DFT results

* Y6Co4NiPd (I4/mmm): PBEsol cell volume per atom 18.5 Å³ per atom
* MgCd4S2Se3 (Imm2), biaxial ε_∥ = -1.5%, (001) plane: PET-OMat-S (machine-learned potential) cell volume per atom 27.4 Å³ per atom
* BaSi2 (P63/mmc): r²SCAN-L cell volume per atom 25.1 Å³ per atom [measured: BaSi2 (P-3m1): volume = 25.20 Å³/atom (diffraction)]
* CoSn2 (I4/mcm), -1.5% [110] uniaxial strain: SG4 cell volume per atom 17.5 Å³ per atom [measured: unstrained CoSn2 (I4/mcm): volume = 18.42 Å³/atom (diffraction)]
* ordered MgTe0.25Se0.75 (Pm-3m): PET-MAD-S 1.6 (machine-learned potential) cell volume per atom 22.0 Å³ per atom
* Ba2YO4 (I4/mmm): PBEsol cell volume per atom 17.9 Å³ per atom
* Y3Cu2PdIn3 (P-62m): HISS cell volume per atom 21.4 Å³ per atom
* Na2CdZn3AlGaS8 (P1): r2SCAN cell volume per atom 22.0 Å³ per atom
* Bi2Se3 (P2_1/m): PBEsol cell volume per atom 30.4 Å³ per atom [measured: Bi2Se3 (R-3m): volume = 28.38 Å³/atom (diffraction)]
* ZrTiNiSi3 (Amm2): LDA cell volume per atom 14.5 Å³ per atom
* K4InI3Br2 (C2/m): SevenNet-l3i5+D3(BJ) (machine-learned potential) cell volume per atom 39.7 Å³ per atom
* anti-rutile Ti2N: HSEsol cell volume per atom 11.8 Å³ per atom [measured: volume = 12.37 Å³/atom (diffraction)]
* Mg4SnTe5 (Immm): r2SCAN cell volume per atom 27.7 Å³ per atom
* In4GaPAs4 (Imm2): HSE06 cell volume per atom 26.7 Å³ per atom
* orthorhombic SiS2 (Ibam): rev-vdW-DF2 cell volume per atom 24.3 Å³ per atom [measured: volume = 24.96 Å³/atom (diffraction)]
* ordered Mg0.5Hg0.5S (P3m1): r²SCAN+D3(BJ) cell volume per atom 24.0 Å³ per atom
* SrSe2 (C2/c): r2SCAN cell volume per atom 29.5 Å³ per atom
* TeO3 (R-3c), +0.8% uniaxial strain along [0001]: PET-OMat-S (machine-learned potential) cell volume per atom 12.2 Å³ per atom [measured: unstrained TeO3 (R-3c): volume = 11.27 Å³/atom (diffraction)]
* LaInSc2Te2 (P4mm): vdW-DF2 cell volume per atom 30.7 Å³ per atom
* ordered InAs0.25Sb0.75 (Pmm2), biaxial ε_∥ = -1%, (001) plane: r2SCAN cell volume per atom 33.2 Å³ per atom
* YCu3B2 (P6/mmm): PET-OMat-S (machine-learned potential) cell volume per atom 11.9 Å³ per atom
* hexagonal diamond Si, biaxial ε_∥ = -1.5%, (10-10) plane: r2SCAN cell volume per atom 19.7 Å³ per atom [measured: unstrained Si (Fd-3m): volume = 20.02 Å³/atom (diffraction)]
* Mo3Ag (P2/m): PET-OMat-S (machine-learned potential) cell volume per atom 16.2 Å³ per atom
* ordered CdS0.4Se0.6 (R3m), biaxial ε_∥ = -0.5%, (0001) plane: vdW-DF2 cell volume per atom 30.3 Å³ per atom
* GaAl3N4 (R3m), at 12 GPa: PBEsol cell volume per atom 10.1 Å³ per atom
* Ba2Lu2O5 (P4/mmm), biaxial ε_∥ = +1.5%, (001) plane: r²SCAN+D4 cell volume per atom 17.3 Å³ per atom
* In2GaAsSb2 (P3m1), biaxial ε_∥ = +1.5%, (0001) plane: PBEsol cell volume per atom 31.1 Å³ per atom
* ordered MgSb1.25As0.75 (P1): PBEsol cell volume per atom 31.9 Å³ per atom
* SrCuAsF (P4/nmm): HSE06 cell volume per atom 18.4 Å³ per atom
* In3Al2P3As2 (Imm2), +1% biaxial strain in the (001) plane: HSE06 cell volume per atom 24.7 Å³ per atom
* KMgBi (P4/nmm): HSE06 cell volume per atom 33.8 Å³ per atom
* Ba4PBiO (I4mm): r2SCAN cell volume per atom 35.2 Å³ per atom